Computed values

r2SCANh predicts that rhombohedral NiSrF6 (space group R-3m, No. 166) has a theoretical direct gap Eg,dir of 3.469 eV. HISS predicts that RuGe (space group Pnma) has a theoretical E_gap of 0.00 eV. As measured, RuGe (B20 cubic, P213) has a band gap of 0.15 eV (ceramic, electrical resistivity). DFT-LDA predicts that PF3 (space group Ama2) has a wavenumber of the lowest-lying optical phonon at the Brillouin zone centre (negative if imaginary) of 34.67 cm⁻¹. GAM gives tetragonal Ta3ZrC4 (space group I4/mmm, No. 139) a volume of 11.3 A^3/atom. HSE06 hybrid DFT gives MnP-type WP (space group Pnma, No. 62) (+2% biaxial strain in the (010) plane) a theoretical E_gap of 0.00 eV. In experiments on unstrained WP (B31, Pnma), the band gap is 0 eV (a metal, no gap). PBEsol+D3(BJ) predicts that Cd5S2Te3 (space group I-4m2) has an effective mass of electrons of 0.07 m_e. DFT (PBEsol) predicts that La3CuSnSe7 (space group P63) has a volume of 25.4 A^3/atom. OFR2 predicts that CrB-type NbB (+1.6% biaxial strain in the (001) plane, other dimensions held) has a theoretical E_gap of 0.00 eV. In the lab, unstrained NbB (Cmcm) shows a band gap of 0 eV (a metal, no gap). r2SCAN meta-GGA predicts that V3GaO8 (space group Cm) (-3.6% uniaxial strain along [010]) has a max. atomic spin moment ms of 1.149 μB, a strain energy Es of 7.525 meV atom⁻¹ and a uniaxial normal stress (compression negative) of -5.453 GPa. r2SCAN meta-GGA gives SrMg5Bi4 (space group P-3m1) a formation energy from the elements of -0.53 eV per atom. r2SCAN+D3(BJ) gives NbBS (space group R-3m) (on the lattice of NbBSe) a mean nearest-neighbour (NN) spacing of 2.262 Å and a ⟨dNN⟩ (S site, 3-fold coordination) of 2.476 Å. DFT (PBEsol) predicts that tetragonal CuBiSeO (space group P4/nmm, No. 129) (remark: without LO-TO splitting) has a highest optical phonon frequency at Γ of 416 cm⁻¹. DFT (PBEsol) predicts that trigonal ordered In0.25Ga0.75P (space group P3m1, No. 156) (-2.4% biaxial strain in the (10-10) plane) (remark: doubtful) has a direction-averaged optical dielectric constant of 10.44 and a n∞ (orientational average) of 3.231. MS-PBEl gives tetragonal Au2RhTa (space group P4/mmm, No. 123) (on the lattice of TaRhNi2) an electronic DOS in a window of about ±0.2 eV centered on the Fermi energy of 1.053 states/eV per atom and a mean magnitude of the group velocity on the Fermi surface of 2.747 10⁵ m/s. r2SCAN meta-GGA gives triclinic Pb3Sn2GeTe6 (space group P1, No. 1) a formation energy from the elements of -0.33 eV per atom. r2SCAN meta-GGA predicts that tetragonal Be2SrAs2 (space group I4/mmm, No. 139) has a volume of 18.6 A^3/atom. r2SCAN+rVV10 predicts that tetragonal Ni2FeTa (space group I4/mmm, No. 139) has an electronic DOS in a window of about ±0.4 eV centered on the Fermi energy of 0.598 states/eV per atom, a spin polarization near EF of -45.40 % and a max. atomic spin moment ms of 2.420 μB. DFT (PBEsol) predicts that Cs3KLi4O4 (space group P1) has an effective mass of electrons of 0.45 m_e. DD-RSH-CAM predicts that trigonal LaBaNaCl6 (space group P3, No. 143) (on the lattice of NaBaLaBr6) has a theoretical direct gap Eg,dir of 7.892 eV. r2SCAN meta-GGA predicts that orthorhombic Sn8CuCo (space group C222, No. 21) has a formation energy from the elements of 0.11 eV per atom. r2SCAN meta-GGA predicts that tetragonal Sr2GeO4 (space group I4/mmm, No. 139) has a mass per unit volume of 5.703 g/cc, a mean nearest-neighbour (NN) spacing of 2.074 Å, a unit cell dimension a of 3.835 Å, a unit cell dimension c of 12.35 Å and a ⟨dNN⟩ (Ge site, 6-fold coordination) of 1.911 Å. r2SCAN+D4 gives CaO (+3.6% shear strain between [110] and [001]) a strain energy Es of 4.415 meV atom⁻¹ and a shear stress σs of 2.872 GPa. vdW-DF2 predicts that orthorhombic Ga3In3Ba4Si2 (space group Imm2, No. 44) has an electronic DOS in a window of about ±0.4 eV centered on the Fermi energy of 0.560 states/eV per atom. DFT (PBEsol) gives Cd3ZnSeTe3 (space group Cm) a K0 of 45 GPa.